DFT results

According to DFT-HSE06, matlockite-type barium fluorobromide (#129) has a calculated band gap of 6.06 eV. In the lab, it shows an optical gap of 7.6 eV (excitation spectrum threshold).
According to DFT-r2SCAN, CuCrZrSe4 (P4122) has an atomic volume of 21.9 A^3/atom.
According to r2SCAN+U, BaVSi2O7 (I4/m) has a calculated direct gap Eg^dir of 2.53 eV.
According to PBEsol+DMFT at 600 K with a fixed double counting, paramagnetic, MnAl6 (Cmcm) has a DMFT gap in the paramagnetic phase of 0.0 eV, a DMFT quasiparticle mass enhancement m*/mb of 1.25, a γ_DMFT per f.u. of 5.8 mJ/(mol K²), a largest equal-time local moment along one axis in DMFT of 1.92 μB and a largest dynamically screened local magnetic moment along a single axis in the paramagnetic phase (DMFT) of 0.28 μB. In the lab, it shows a band gap of 0 eV (metallic, no gap).
At the DFT-r2SCAN level, MoAlGe (#43) shows an atomic volume of 14.9 A^3/atom.
At the r2SCAN+U level, Mg₃NiO₄ (#139) shows a ΔEf of -2.61 eV/atom.
At the derived from AFQMC on cohesion (with the RPA's size correction) level, AgCd₂AlTe₄ (#121) shows a correlation energy contribution to cohesion of 1.24 eV/atom.
At the G₀W₀@HSE06 level, Rb₂LiNbS₄ (#70) shows a minimum direct G0W0 band gap (HSE06 starting point) of 4.41 eV and a difference between the lowest direct and fundamental band gaps (E_dir − Eg) from G₀W₀ on top of HSE06 of 0.00 eV.
According to r2SCAN+U, double perovskite Sr₂MnTeO₆ (#14) has a shear modulus of 63 GPa and a Young's modulus E of 162 GPa.
At the r2SCAN+U+rVV10 level, K3CoCl5 (Pnma) shows a calculated direct gap Eg^dir of 3.62 eV.
At the DFT-r2SCAN level, MnGa (#166) shows a ΔEf of -0.17 eV/atom.
At the DFT-r2SCAN level, Ti2Fe4Al3 (R-3m) (no spin) shows a mass density of 5.60 g/cm3, a crystal binding energy relative to isolated atoms of 4.38 eV/atom and a density of states at the Fermi level of 0.745 per eV per atom.
According to PBEsol+DMFT at 600 K with a fixed double counting, ZrTi₂Ni₉ (#166) has a spectral weight on magnetic ions normalised to the total at the poorer edge of the DMFT energy gap, assigned 0 if there is no gap or a broad band sets it of 0.00 %.
According to LAK, chalcopyrite magnesium silicon phosphide has a calculated band gap of 2.09 eV. Measurements on it find a band gap of 2.34 eV (chalcopyrite, UV-vis-NIR transmittance).
According to DFT-r2SCAN, the (1 1 2̄) facet of Dy₂PdGe (#11) has a workfunction of 3.67 eV.
According to DFT-PBEsol, La₄Os₆O₁₉ (#197) has an atomic volume of 12.7 A^3/atom. Measurements on it find a volume of 12.78 Å³/atom (diffraction).
According to DFT-r2SCAN, the (111) surface of HfVSi (P4/nmm) has a workfunction of 4.41 eV.
At the DFT-r2SCAN level, LiTaO₂ (#160) shows a magnetization M of 0.00 μ_B/atom.
According to DFT-r2SCAN, the (1 0 0) facet of Li₅TiAs₃ (#14) has an E_surf of 0.66 J/m^2.
At the DFT-r2SCAN level, Cu₆InO₈ (#225) shows a mass density of 5.42 g/cm3, a decomposition energy (negative if stable) of 15 meV atom⁻¹, a crystal binding energy relative to isolated atoms of 4.15 eV/atom and a density of states at the Fermi level of 0.15 per eV per atom.
According to DFT-HSE06, hübnerite (manganese tungstate) has a calculated band gap of 3.53 eV.
According to DFT-r2SCAN, Cs₂CrF₆ (#139) (remark: the magnetic order is undecided) has a largest local moment of 1.60 μB, a magnetization of 0.13 T and an E(lowest non-FM order) − E(FM) of 0.0 meV per magnetic atom.
According to DFT-r2SCAN, TaCo₂B₂ (#12) has a ΔEf of -0.40 eV/atom.
At the DFT-r2SCAN level, the (001) surface of Sr-åkermanite (Sr2MgSi2O7) (P-421m) shows an E_surf of 1.17 J/m^2.
According to DFT-r2SCAN, trirutile magnesium bismuthate has a bulk modulus K of 142 GPa.
At the DFT-r2SCAN level, MnCu₅ (#12) shows a shear modulus of 56 GPa and a Young's modulus E of 150 GPa.
At the DFT-r2SCAN level, Fe₃Co₄Ga (#229) shows a largest local moment of 3.05 μB, a magnetization of 1.89 T, an absolute spin polarisation at the Fermi level of 64 % and an E(lowest non-FM order) − E(FM) of 198.6 meV per magnetic atom.
According to DFT-HSE06, NbMoO₄ (#65) has a ΔEf of -2.29 eV/atom.
According to DFT-r2SCAN, H₆SiC₃ONF₅ (#62) has a mass density of 1.64 g/cm3, a decomposition energy (negative if stable) of 477 meV atom⁻¹ and a crystal binding energy relative to isolated atoms of 4.23 eV/atom.
According to r2SCAN+rVV10, CaPbTe2 (P4/mmm) has a shear modulus of 26 GPa and a Young's modulus E of 64 GPa.
According to DD-r2SCANH, C4H4N8 (P21/c) has a calculated band gap of 4.72 eV.
According to the RPA on the bulk modulus (on r2SCAN's orbitals), Ca2Cu2Si (Immm) has a bulk modulus in the random-phase approximation of 60.1 GPa.